Computed values

PET-OMAD-S (machine-learned potential) run on rhombohedral In2Ga4AlAs7 in R3m (remark: without LO-TO splitting) finished: highest zone-center phonon = 357 cm-1
hybrid DFT (HSE06) run on rhombohedral Hf6NO in R-3, external pressure of 6 GPa finished: theoretical band gap = 0.00 eV
DFT (PBEsol) run on trigonal Mn3Pb3Se5Te in P3m1 finished: formation energy = -0.31 eV/atom
DFT (LDA) run on CsCl-type cobalt monosilicide, biaxially strained by -3% in the (001) plane finished: magnetic moment = 0.17 μB/atom
AM05 run on BaRhSO6 in P312 finished: density of states within about 0.2 eV of the Fermi level = 0.680 states/eV per atom, largest spin moment on one atom = 0.001 μB
OFR2 run on Mg2La2Pt3 in R-3m (remark: doubtful: it includes the strain energy of another functional's geometry) finished: formation energy = -0.86 eV/atom
DFT (r2SCAN) run on monoclinic In4CuO7 in C2/m, external pressure of 8 GPa finished: density = 7.696 g/cm³, mean distance to the nearest neighbour = 2.029 Å, shortest distance from In to its first shell of neighbours = 2.084 Å, longest distance from In to its first shell of neighbours = 2.551 Å, change in volume = -16.06 %
DFT (r2SCAN) run on tetragonal Hf2SnGeO8 in I-4m2, +0.75% [110]/[001] shear strain finished: mean distance to the nearest neighbour = 1.883 Å, shortest distance from Ge to its first shell of neighbours = 1.758 Å, longest distance from Ge to its first shell of neighbours = 1.761 Å
DFT (r2SCAN) run on tetragonal TaNbCo4Mo2 in P-4m2 finished: lattice constant a = 4.227 Å, lattice constant c = 5.974 Å, density = 10.91 g/cm³, mean distance to the nearest neighbour = 2.580 Å, shortest distance from Ta to its first shell of neighbours = 2.583 Å, longest distance from Ta to its first shell of neighbours = 2.598 Å
PET-OMat-S (machine-learned potential) run on rhombohedral PbCrF6 in R-3 finished: shear modulus (Hill average) = 9.88 GPa, Young's modulus (Hill average) = 22.01 GPa, elastic constant C11 = 21.88 GPa, elastic constant C12 = -5.35 GPa, elastic constant C13 = 8.10 GPa, elastic constant C33 = 30.89 GPa
CHGNet 0.3.0 (machine-learned potential) run on triclinic Pd2Si5GeP4 in P1, under uniaxial strain of -1.5% in the [010] direction finished: energy relative to the unstrained cell = 0.526 meV/atom, uniaxial stress, positive in tension = -0.623 GPa
PET-MAD-S 1.6 (machine-learned potential) run on tetragonal YB2C2 in P4/mbm finished: formation energy = -0.59 eV/atom
PET-OMat-S (machine-learned potential) run on Nb3MoAl2B2 in P3m1 finished: formation energy = -0.39 eV/atom
DFT (LDA) run on cubic RbBaRhF6 in F-43m (remark: without LO-TO splitting) finished: highest zone-center phonon = 569 cm-1
DFT (PBEsol) run on tetragonal Rh5TlAl4 in P4/mmm, +2.4% [100]/[001] shear strain finished: theoretical band gap = 0.00 eV
BEEF-vdW run on tetragonal IrNiSi in P4/nmm finished: theoretical band gap = 0.00 eV
PET-OMat-S (machine-learned potential) run on RuCu3Al5 in I-4m2 finished: volume = 15.7 Å³/atom
DFT (PBEsol) run on ilmenite-type MgGeO3 in R-3 finished: volume = 9.8 Å³/atom [measured: volume 9.67 Å³/atom (diffraction)]
MACE-MPA-0 (machine-learned potential) run on V6GaRh in Pm-3 finished: volume = 13.5 Å³/atom
SOGGA run on orthorhombic Sc3CuO in Cmcm, external pressure of 3 GPa finished: density of states within about 0.2 eV of the Fermi level = 0.863 states/eV per atom
hybrid DFT (HSE06) run on hexagonal Fe6BSi2 in P-62m, biaxially strained by -1.5% in the (0001) plane finished: volume = 10.9 Å³/atom
PET-OMat-S (machine-learned potential) run on tetragonal Sc3NiZn2 in P4/mmm finished: shear modulus (Hill average) = 38.93 GPa, Young's modulus (Hill average) = 100.5 GPa, elastic constant C11 = 122.3 GPa, elastic constant C12 = 57.45 GPa, elastic constant C13 = 65.19 GPa, elastic constant C33 = 103.3 GPa
DFT (r2SCAN) run on hexagonal CdZnSSe in P63mc, biaxially strained by -2% in the (10-10) plane finished: volume = 23.6 Å³/atom
PET-OMAD-S (machine-learned potential) run on orthorhombic SrMg2Hg6 in Immm, biaxially strained by +1.2% in the (001) plane (remark: doubtful: it relaxed to a cell whose proportions differ from the given one's by over 8%) finished: volume = 23.9 Å³/atom
rSCAN run on hexagonal stannic selenide in P63/mmc (remark: doubtful: it includes the strain energy of another functional's geometry) finished: formation energy = -0.14 eV/atom [measured: SnSe2 (P-3m1): formation enthalpy -125 kJ/mol, or -0.432 eV/atom (298 K)]
DFT (r2SCAN) run on rhombohedral BaGe7P12 in R-3, biaxially strained by -1% in the (0001) plane finished: energy relative to the unstrained cell = 1.924 meV/atom, mean in-plane stress, positive in tension = -1.351 GPa
PET-OMAD-S (machine-learned potential) run on orthorhombic Zr3CP in Cmcm finished: formation energy = -1.16 eV/atom
SevenNet-l3i5 (machine-learned potential) run on monoclinic Cu2HgSnTe4 in C2 finished: energy relative to the I-42m order = 4.299 meV/atom
AM05 run on orthorhombic LiScInAl in Pmmm finished: density of states within about 0.2 eV of the Fermi level = 0.386 states/eV per atom, mean Fermi velocity = 6.140 10⁵ m/s
mBEEF run on tetragonal Co2PtNi2Al5 in P4mm finished: density of states within about 0.2 eV of the Fermi level = 0.440 states/eV per atom
DFT (PBEsol) run on orthorhombic FeCoNi5 in Imm2, fixed FeNi5Pt cell finished: mean distance to the nearest neighbour = 2.495 Å, mean distance from the Co site to its 12 nearest neighbours = 2.520 Å
DFT (r2SCAN) run on Au2Co2TeO6 in C2/m, +1.5% biaxial strain in the (010) plane (remark: doubtful) finished: energy relative to the unstrained cell = 4.106 meV/atom